First-principles data

formula & symmetry & system & theory & average volume per atom [Å^3/atom] & lab value \\
\hline
trigonal Hf$_4$WS$_4$Se$_6$ & No. 156 & - & rev-vdW-DF2 & 22.7 & - \\
tetragonal NbNi$_4$ & No. 87 & - & r²SCAN & 11.8 & - \\
monoclinic Ta$_2$Nb$_7$ & No. 12 & at 8 GPa & r²SCAN & 17.3 & - \\
tetragonal WMo$_2$Ni$_2$ & No. 107 & -2.4% uniaxial strain along [001] & r²SCAN & 13.5 & - \\
thortveitite (scandium pyrosilicate) & - & at 7.5 GPa & GGA-PBEsol & 11.0 & Sc2Si2O7 (C2/m) at ambient pressure: volume 11.47 Å³/atom (diffraction) \\
trigonal ordered InTe$_{0.5}$Se$_{0.5}$ & No. 156 & - & PBEsol+D3 & 30.6 & - \\
cubic NbGaF$_3$ & No. 221 & - & GGA-PBEsol & 14.8 & - \\
tetragonal Heusler MnRh$_2$Sb & - & - & LDA & 14.5 & - \\